Simulation summary

[MACE-MPA-0 (machine-learned potential)] Sc2YN3 (P-3m1), (0001)-plane biaxial strain: -1.5%: strain energy = 7.746 meV atom⁻¹, average of the two in-plane principal stresses (tension taken as positive) = -6.664 GPa
[PW91] ordered In0.5Ga0.5P (P3m1), (0001)-plane biaxial strain: +1.6%: theoretical bandgap = 0.3 eV; vs measured: unstrained In0.5Ga0.5P (alloy, F-43m): band gap 1.85 eV (direct)
[r²SCAN] Ga2Ti2YSb (P4mm), under 2 GPa: DOS within ~0.2 eV of EF = 0.609 states/eV per atom
[PET-OMat-S (machine-learned potential)] ordered W0.5Mo0.5N (P6_3/mmc), (0001)-plane biaxial strain: -1.5%: atomic volume = 10 A^3/atom
[PBE+D3(BJ)] Mo2Se3Te (P3m1), -0.5% uniaxial strain along [11-20]: average transverse strain = 0.095 %
[rev-vdW-DF2] PbBi4Te7 (P-3m1): atomic volume = 35 A^3/atom
[GGA-PBEsol] cubic PbCsF3 (Pm-3m): hole conductivity effective mass (directional harmonic mean) = 0.317 m_0
[r²SCAN+rVV10] Co4LuB (P6/mmm), spin-unpolarized (remark: doubtful: it includes the strain energy of another functional's geometry): energy relative to the ferromagnetically initialized state = 175.8 meV per Co atom
[GGA-PBEsol] HfSn3O8 (P2/m), +2.4% biaxial strain in the (001) plane: hole conductivity effective mass (directional harmonic mean) = 1.734 m_0, strain energy = 11.37 meV atom⁻¹, average of the two in-plane principal stresses (tension taken as positive) = 6.274 GPa
[PET-OMAD-S+D3(BJ) (machine-learned potential)] ordered In0.75Al0.25N (Pmm2): elastic Debye temperature θD = 426.7 K
[HSEsol+SOC] SbBN2 (R3m), at the lattice parameters of AlBN2: theoretical bandgap = 0.0 eV
[HSE06+D3(BJ)] AlInCu2Te4 (I-4): theoretical Eg^dir = 1.466 eV
[rVV10] MoSnSe4 (Pmma), under 2 GPa: a-axis lattice constant = 11.67 Å, b-axis lattice constant = 3.524 Å, unit-cell edge length c = 6.833 Å, theoretical density = 6.270 g/cm3, average nearest-neighbor distance = 2.601 Å, ⟨d⟩ from the Sn site to its 6 NNs = 2.892 Å
[LDA] t-ZrO2 (remark: doubtful): static dielectric constant ε0 = 39; vs measured: static permittivity 26 (tetragonal, ceramic, 298 K, at 100 kHz)
[GGA-PBE] AgYO2 (P6_3/mmc), (0001)-plane biaxial strain: +2.4%: lowest optical phonon frequency at Γ (imaginary shown as negative) = 31.45 1/cm, mean electronic dielectric constant ε∞ = 4.856, directionally averaged long-wavelength refractive index = 2.204, optical birefringence (extraordinary minus ordinary) = -0.057
[GGA-PBE] AlInAsP (Pmm2): hole conductivity effective mass (directional harmonic mean) = 0.166 m_0
[LDA] PdFe3Li3O8 (R-3m), (0001)-plane biaxial strain: +0.8%: magnetic moment per atom = 0.9 μB per atom
[PBE+D3(BJ)] S (P3121), +0.8% biaxial strain in the (11-20) plane: a-axis lattice constant = 4.343 Å, unit-cell edge length c = 4.446 Å, theoretical density = 2.218 g/cm3, average nearest-neighbor distance = 2.081 Å, min. S–1NN distance = 2.081 Å, distance from S to its farthest first-shell neighbor = 2.081 Å; vs measured: unstrained S (rhombic α, Fddd): density 2.07 g/cm³ (293 K)
[LAK] MgSb2 (Amm2) (remark: doubtful: it includes the strain energy of another functional's geometry): ΔHf = 0.1 eV per atom
[Stillinger-Weber (force field)] ZnHgCd2Se4 (Cm): modulus of rigidity (Hill average) = 27.46 GPa, isotropic Young's modulus in the Voigt–Reuss–Hill (VRH) scheme = 70.85 GPa, Poisson's ratio (Voigt–Reuss–Hill average) = 0.290, speed of sound (longitudinal, polycrystalline) = 3.833 km/s, shear sound speed (polycrystalline) = 2.084 km/s, elastic Debye temperature θD = 232.2 K
[PW91] PtVSi (P-62m) (remark: not the ground state): magnetic moment per atom = 0.4 μB per atom
[non-SCC DFTB (tight binding)] w-BN, +1.5% strain applied along the [0001] axis: atomic volume = 6 A^3/atom; vs measured: unstrained BN (F-43m): volume 5.91 Å³/atom (diffraction)
[vdW-DF2] ordered Sn0.5Ge0.5Te (P4/mmm): ΔHf = -0.2 eV per atom
[PBE+U] Mn2Gd4P5 (P-3m1): a-axis lattice constant = 3.958 Å, unit-cell edge length c = 16.66 Å
[GGA-PBEsol] MnP-type PtGe (Pnma): DOS within ~0.4 eV of EF = 0.288 states/eV per atom
[r²SCAN] cubic TiPbO3: theoretical bandgap = 1.9 eV
[r²SCAN] SnSi2GeO8 (P1): lowest optical phonon frequency at Γ (imaginary shown as negative) = 76.65 1/cm, mean electronic dielectric constant ε∞ = 2.588, directionally averaged long-wavelength refractive index = 1.609
[rev-vdW-DF2] ReWSe3Te (P3m1): ΔHf = -0.2 eV per atom
[GGA-PBE] zincblende HfN, (001)-plane biaxial strain: +2.4%: DOS within ~0.2 eV of EF = 0.334 states/eV per atom, mean Fermi velocity ⟨vF⟩ = 7.268 10⁵ m/s, strain energy = 15.64 meV atom⁻¹, average of the two in-plane principal stresses (tension taken as positive) = 6.941 GPa
[PW91] ordered W0.25Mo0.75N (P-3m1): DOS within ~0.2 eV of EF = 0.372 states/eV per atom
[PET-OMat-S (machine-learned potential)] CuLuNI (P3m1): ΔHf = -0.8 eV per atom
[GGA-PBEsol] GeHf3O8 (C2), +1.12% shear deformation between [001] and [010]: strain energy = 0.188 meV atom⁻¹, shear stress σs = 0.221 GPa